Compound  Space group  Theory  Remark  Result  observed
fluorite-type SrCl2  Fm-3m  revPBE+D3  -  electronic permittivity 2.87  electronic permittivity = 2.72 (fluorite, low temperature)
monoclinic La2Ti2O7  -  RPBE  -  volume 13.6 Å³/atom  volume = 12.65 Å³/atom (diffraction)
2H-MoSe2  P63/mmc  OFR2  -  elastic constant C33 28.1 GPa; elastic constant C44 11.0 GPa; elastic constant C66 66.8 GPa  C33 = 54.9 GPa (femtosecond pump-probe), C44 = 18.8 GPa (single crystal, micro-Brillouin light scattering), C66 = 71 GPa (single crystal, micro-Brillouin light scattering)
gadolinium iron oxide GdFeO3  #62  r²SCAN, under hydrostatic pressure  -  bulk modulus 191 GPa  bulk modulus = 182 GPa (GdFeO3-type perovskite, isothermal, from high-pressure compression)
Cs2AgInCl6 double perovskite  #225  revTPSS  -  lattice constant a 10.540 Å  a = 10.47 Å (cubic double perovskite (elpasolite), 300 K, powder XRD)
β-FeB  #62  r2SCAN meta-GGA  -  cohesive energy 5.67 eV per atom  -
lead bismuth selenide Pb7Bi4Se13  #12  HSE06, corrected for spin-orbit coupling  -  calculated band gap 0.42 eV  optical gap = 0.23 eV (at an unstated temperature, by diffuse reflectance)
sodalite-type Ca4Al6WO16  #217  r2SCAN meta-GGA  -  cohesive energy 6.26 eV per atom  -
orthorhombic perovskite AgNbO3  #57  PBE0  -  calculated band gap 4.11 eV  optical gap = 2.8 eV (roughly, at an unstated temperature, by optical absorption, on a polycrystal)
barium mercury sulfide BaHgS2  #26  r2SCAN meta-GGA  -  lattice constant a 4.251 Å; lattice constant b 14.477 Å; lattice constant c 7.398 Å  a = 4.217, b = 14.409, c = 7.335 Å (296 K, diffraction, on the paper's own axes)
huanzalaite (MgWO4)  -  B3LYP  -  isotropic shear modulus 59.9 GPa; isotropic Young's modulus 157 GPa; isotropic Poisson's ratio 0.312; elastic constant C11 224 GPa; elastic constant C12 88.1 GPa; elastic constant C13 94.5 GPa  -
zirconium sulfide ZrS3  #11  PBE0  the highest of several in any direction  LO phonon at Γ 562 cm⁻¹  -